- trigonal Te (P3121), biaxially strained by -1% in the (0001) plane: PBEsol+D3(BJ) volume 30.8 Å³ per atom; vs measured: unstrained Te (P3221): volume 33.77 Å³/atom (diffraction)
- orthorhombic PbSi3CGe3 (Pmm2), biaxially strained by +2% in the (100) plane: DFT (PBEsol) volume 20.0 Å³ per atom
- zinc-blende SiGe (F-43m): PBE+SOC volume 22.1 Å³ per atom
- HfSi2O6 (C222): DFT (PBEsol) volume 17.2 Å³ per atom
- monoclinic VPtSe4 (P2/m), at 6 GPa: DFT (PBEsol) volume 18.4 Å³ per atom
- rhombohedral ZrSiC2 (R3m), +1.6% axial strain in the [0001] direction: PET-MAD-S 1.6 (machine-learned potential) volume 13.5 Å³ per atom
- tetragonal SrCaNb2O6 (I-42m): SevenNet-0 (machine-learned potential) volume 13.2 Å³ per atom
- CaHfNi2C2 (P-4m2), -3% biaxial strain in the (001) plane: PET-OMat-S (machine-learned potential) volume 14.0 Å³ per atom
- trigonal Mo2SSeTe2 (P3m1), biaxially strained by -2% in the (0001) plane: rev-vdW-DF2 volume 21.5 Å³ per atom
- AlBP2 (P3m1): rev-vdW-DF2 volume 15.2 Å³ per atom
- orthorhombic Ag3Zn3Ge2 (Pmm2), biaxially strained by +1.6% in the (001) plane: r2SCAN meta-GGA volume 16.7 Å³ per atom
- hexagonal Zr3Sn3N8 (P-6), at 10 GPa: DFT (PBE) volume 15.6 Å³ per atom
- YLuAl2O6 (I-42m): DFT (PBE) volume 10.1 Å³ per atom
- Pb2SeTe (R-3m), -1% biaxial strain in the (0001) plane: GFN1-xTB (tight binding) volume 27.8 Å³ per atom
- tetragonal TaMoCo6 (P4/mmm), at 2.5 GPa: EAM (force field) volume 12.1 Å³ per atom
- vesignieite BaH2Cu3V2O10 (C2/m), biaxially strained by +2% in the (010) plane: DFT (PBEsol) volume 11.7 Å³ per atom; vs measured: unstrained BaH2Cu3V2O10 (C2/m): volume 11.64 Å³/atom (diffraction)
- orthorhombic Ca2MgPdHg (Imm2): DFT (PBEsol) volume 24.3 Å³ per atom
- rhombohedral In2Al3Sb2As3 (R3m), at 2 GPa: MACE-MPA-0 (machine-learned potential) volume 27.1 Å³ per atom
- rock-salt GaN: GFN1-xTB (tight binding) volume 11.0 Å³ per atom; vs measured: GaN (P63mc): volume 11.52 Å³/atom (diffraction)
- orthorhombic Al2Nb (Fddd): DFT (PBEsol) volume 16.8 Å³ per atom
- GaB4P4As (R3m): r2SCAN meta-GGA volume 13.6 Å³ per atom
- rock-salt ZnTe (Fm-3m): PET-OMat-S (machine-learned potential) volume 24.2 Å³ per atom; vs measured: ZnTe (F-43m): volume 28.22 Å³/atom (diffraction)
- Cu2SiO4 (I-42m): r2SCAN meta-GGA (remark: not the ground state) volume 11.4 Å³ per atom
- SnSi3C2Ge2 (Pm): r2SCAN meta-GGA volume 15.6 Å³ per atom
- chalcopyrite ZnGeP2, biaxially strained by -2% in the (001) plane: r2SCAN meta-GGA volume 19.4 Å³ per atom; vs measured: unstrained ZnGeP2 (I-42d): volume 20.05 Å³/atom (diffraction)
- monoclinic Sn2Si4C3Ge3 (Cm), biaxially strained by +1.2% in the (010) plane: PET-OMat-S (machine-learned potential) volume 17.6 Å³ per atom
- trigonal ordered Ga0.5Al0.5Bi (P3m1): PET-OMat-S (machine-learned potential) volume 33.8 Å³ per atom
- AuCuSn8 (C222), -1.6% uniaxial strain along [010]: vdW-DF-cx volume 24.9 Å³ per atom
- trigonal Nb2CN (P3m1): DFT (PBEsol) volume 13.4 Å³ per atom
- rhombohedral MgAl (R-3m): PET-OMat-S (machine-learned potential) volume 19.4 Å³ per atom
- tetragonal TaVSe5 (I4mm): MACE-MPA-0 (machine-learned potential) volume 37.4 Å³ per atom
- cubic ordered AlP0.5As0.5 (F-43m): GFN1-xTB (tight binding) volume 21.4 Å³ per atom